Task: estimate the SevenNet-0 (machine-learned potential) result for Ta$_{5}$Pd$_{2}$ (I4/mmm, tetragonal).
Answer: lowest zone-center optical phonon frequency (negative if imaginary) 52.54 cm^-1

Q: What does DFT-PBEsol give for Co$_{8}$N (Fm$\bar{3}$m, cubic)?
A: The elastic stiffness c44 is 134.0 GPa, the largest local magnetic moment (spin contribution) is 1.914 μB, the VRH Poisson's ratio is 0.301, the longitudinal wave velocity of the polycrystalline aggregate is 6.664 km/s, the transverse wave speed c$_{T}$ in a polycrystalline solid is 3.556 km/s and the θ$_{D}$ from elastic constants is 550.7 K.

Q: What does DFT (r2SCAN) give for GaAl$_{2}$BN$_{4}$ (I$\bar{4}$, tetragonal) (at a pressure of 2 GPa)?
A: The computed band-gap energy is 3.68 eV.

Q: What does DFT-PBEsol give for Y$_{2}$Cu$_{2}$Te (P$\bar{6}$m2, hexagonal)?
A: The density of electronic states g(E) within roughly 0.2 eV on either side of the Fermi level is 0.623 states/eV per atom, the modulus of rigidity (Hill average) is 22.29 GPa, the Hill Young's modulus E$_{H}$ is 61.07 GPa, the elastic stiffness c11 is 116.4 GPa, the elastic stiffness c12 is 67.50 GPa and the elastic stiffness c13 is 54.66 GPa.

Task: estimate the HSE12s result for Mo$_{2}$PtRh (Pmm2, orthorhombic).
Answer: density of electronic states g(E) within roughly 0.2 eV on either side of the Fermi level 0.481 states/eV per atom and Fermi velocity averaged over the Fermi surface 6.345 10⁵ m/s

Q: What does DFT (LDA) give for Co3Ni (Pm-3m) (at 3 GPa)?
A: The average volume per atom is 9.9 A^3/atom.

Q: What does SCAN give for ordered MgS$_{0.5}$Se$_{0.25}$Te$_{0.25}$ (P4mm, tetragonal)?
A: The average volume per atom is 20.7 A^3/atom.

Q: What does TASK give for ordered In$_{0.75}$Al$_{0.25}$Sb$_{0.5}$As$_{0.5}$ (C2, monoclinic) (at a pressure of 0.5 GPa)?
A: The computed band-gap energy is 1.12 eV.

Q: What does SevenNet-l3i5 (machine-learned potential) give for Hf$_{4}$N$_{2}$AsTe (P$\bar{6}$m2, hexagonal) (remark: without LO-TO splitting)?
A: The ω$_{max}$(Γ) is 498 cm^-1.

Task: estimate the DFT-PBEsol result for tetragonal scheelite BiVO$_{4}$ (I4$_{1}$/a, tetragonal) (-1% (001) biaxial strain) (remark: without LO-TO splitting).
Answer: ω$_{max}$(Γ) 816 cm^-1
In experiments on unstrained BiVO4 (C2/c), the highest zone-centre phonon is 831 cm⁻¹ (295 K, Raman scattering).

Task: estimate the DFT-PBEsol result for ordered Cd$_{0.25}$Hg$_{0.75}$Te (R3m, rhombohedral) (at a pressure of 0.5 GPa).
Answer: lowest zone-center optical phonon frequency (negative if imaginary) 17.79 cm^-1

Q: What does OFR2 give for Cu$_{2}$Al$_{3}$ (P$\bar{3}$m1, trigonal)?
A: The density of electronic states g(E) within roughly 0.4 eV on either side of the Fermi level is 0.241 states/eV per atom.

Task: estimate the DFT-PBEsol result for HfNb$_{2}$Mn$_{3}$ (P4/mmm, tetragonal).
Answer: magnetic moment per atom 0.04 μB per atom

Task: estimate the DFT (r2SCAN) result for Sr$_{2}$RuAlO$_{6}$ (Fm$\bar{3}$m, cubic) (remark: not the ground state).
Answer: magnetic moment per atom 0.30 μB per atom

Q: What does DFT (r2SCAN) give for Ni3Si (Pm-3m)?
A: The ΔE$_{f}$ is -0.44 eV atom⁻¹.
Experiment gives it a formation enthalpy of -148.5 kJ/mol, or -0.3848 eV/atom (L12).

Q: What does hybrid DFT (HSE06) give for Ga2AsSb (Cm)?
A: The computed lowest direct band-gap energy E$_{dir}$ is 0.788 eV.
In the lab, GaAs0.5Sb0.5 (alloy, F-43m) shows a band gap of 0.81 eV.